Calculated properties

- Ga2BAs3 in #119: PET-MAD-S 1.6 (machine-learned potential) mean lattice thermal conductivity at 300 K 35.86 W/(m K), lattice thermal conductivity across the c axis at 300 K 40.30 W/(m K), mean lattice thermal conductivity at 300 K with a single isotope of each element 37.37 W/(m K)
- cubic SrF2: DFT (PBEsol) static permittivity 7.1 [lab value: static permittivity = 6.46 (at 300 K, by the method of substitution, on single crystals)]
- AuCuSn2 in #164: revPBE density of states within about 0.2 eV of the Fermi level 0.348 states/eV per atom, mean Fermi velocity 11.13 10⁵ m/s, shear modulus (Hill average) 22.62 GPa, Young's modulus (Hill average) 61.23 GPa, elastic constant C11 89.70 GPa, elastic constant C12 64.97 GPa
- antifluorite K2S: DFT (PBEsol) volume 32.6 Å³ per atom [lab value: volume = 33.65 Å³/atom (diffraction)]